DFT results

Ge$_{5}$Si$_{7}$C$_{4}$ (Pm) (uniaxially strained by +2% along [001], zero transverse strain) was studied in optPBE-vdW, where its calculated band gap equals 0.00 eV.
Cu$_{6}$V$_{2}$S$_{4}$TeSe$_{3}$ (Cm) ((001) biaxial strain, ε = -0.5%) was studied in SevenNet-0+D3(BJ) (machine-learned potential), where its volume equals 20.0 Å³/atom.
HfZr3Sn2As2 (P3m1) was studied in optB88-vdW, where its density of states within about 0.2 eV of the Fermi level equals 0.697 states/eV per atom.
Within r2SCAN meta-GGA, Hg3STe2 (Imm2) (on the lattice of Cd3STe2) is found to have a mean distance to the nearest neighbour of 2.652 Å and a mean distance from the Hg site to its 4 nearest neighbours of 2.745 Å.
ZnBi$_{2}$ (P$\bar{3}$m1) (+5.4% shear deformation between [1$\bar{1}$00] and [0001]) was studied in optB88-vdW (remark: doubtful: the cells may differ in a second way, such as a distortion that only some of them made, so their differences needn't come from the stated change), where its density of states within about 0.2 eV of the Fermi level equals 0.426 states/eV per atom.
Within PBEsol+SOC, Pu$_{4}$BiSb$_{3}$ (Pm$\bar{3}$m) is found to have a magnetic moment of 2.33 μB/atom.
Within SG4, Cs$_{2}$CeBr$_{6}$ (P$\bar{3}$m1) is found to have an elastic constant C33 of 12.05 GPa, an elastic constant C44 of 2.09 GPa and a Poisson's ratio (Hill average) of 0.289.
Mn$_{2}$Ag$_{2}$AsS$_{6}$ (C2/m) (C2/m configuration, 56% heteroatomic pairs) was studied in DFT (PBEsol) (remark: doubtful: the cells may differ in a second way, such as a distortion that only some of them made, so their differences needn't come from the stated change), where its magnetic moment equals 0.45 μB/atom.
Mg3RhO6 (R-3) was studied in PET-OMat-S (machine-learned potential), where its shear modulus (Hill average) equals 53.93 GPa, its Young's modulus (Hill average) equals 141.8 GPa, its elastic constant C11 equals 210.1 GPa, its elastic constant C12 equals 92.83 GPa, its elastic constant C13 equals 90.79 GPa and its elastic constant C33 equals 181.3 GPa.
Within DFT (PBEsol), ScAgHfSe$_{4}$ (Imma) (remark: doubtful: the gap is so narrow that the bands may be crossed or inverted) is found to have a calculated band gap of 0.12 eV.
Within DFT-LDA, Sc4TeS2 (Cmcm) (+1.5% biaxial strain in the (010) plane) is found to have a density of states within about 0.4 eV of the Fermi level of 0.650 states/eV per atom.
cubic antiperovskite Ca3GeO (Pm-3m) was studied in MACE-MPA-0 (machine-learned potential), where its volume equals 21.9 Å³/atom. Experimentally, it has a volume of 21.14 Å³/atom (diffraction).
Within PET-OMat-S (machine-learned potential), arsenopyrite-type IrN$_{2}$ (+1% [010] uniaxial strain) is found to have an energy relative to the unstrained cell of 2.307 meV/atom and a uniaxial stress, positive in tension of 7.939 GPa.
Mn$_{5}$Pd (P$\bar{6}$2m) was studied in TPSS, where its density of states within about 0.2 eV of the Fermi level equals 1.378 states/eV per atom.
Mn$_{2}$Zn$_{5}$Ga (Pbam) was studied in PBEsol+DMFT, where its largest lasting moment of a d shell in the paramagnet equals 2.490 μB and its largest instantaneous moment of a d shell equals 2.883 μB.
Within DFT (PBEsol), BaSrHfS$_{4}$ (P2$_{1}$/m) is found to have an electron effective mass of 0.61 m_e.
TlLi$_{2}$BiCl$_{6}$ (R$\bar{3}$) (pressurized to 0.5 GPa) was studied in HSE06 hybrid DFT, where its electron effective mass equals 0.76 m_e.
Within HSE06 hybrid DFT, HgSb$_{2}$SeSCl$_{2}$ (Cm) (ε$_{biax}$ = +2% in the (100) plane, all other strains zero) is found to have a mean distance to the nearest neighbour of 2.748 Å, a shortest distance from Hg to its first shell of neighbours of 3.591 Å and a longest distance from Hg to its first shell of neighbours of 4.001 Å.
TaSe$_{5}$ (Cmcm) was studied in r2SCAN+D3(BJ), where its density of states within about 0.4 eV of the Fermi level equals 0.333 states/eV per atom.
Within r2SCAN meta-GGA, EuZnIn (Imm2) ((001) biaxial strain, ε = +1.6%) is found to have a volume of 25.6 Å³/atom.
C$_{10}$H$_{12}$N$_{2}$S$_{4}$ (P$\bar{1}$) was studied in HSE06+D3(BJ), where its calculated band gap equals 3.85 eV.
CdGeP$_{2}$ chalcopyrite was studied in vdW-DF-C09, where its calculated band gap equals 0.69 eV. As measured, CdGeP2 (I-42d) has a band gap of 1.8 eV (chalcopyrite, 298 K).
Within HSE06 hybrid DFT, Li$_{2}$CdSiS$_{2}$Se$_{2}$ (Cc) is found to have a calculated band gap of 3.06 eV.
Within HSE06 hybrid DFT, HgCu2SbS4 (I-42m) (remark: doubtful: it includes the strain energy of another functional's geometry) is found to have a formation energy of -0.18 eV/atom.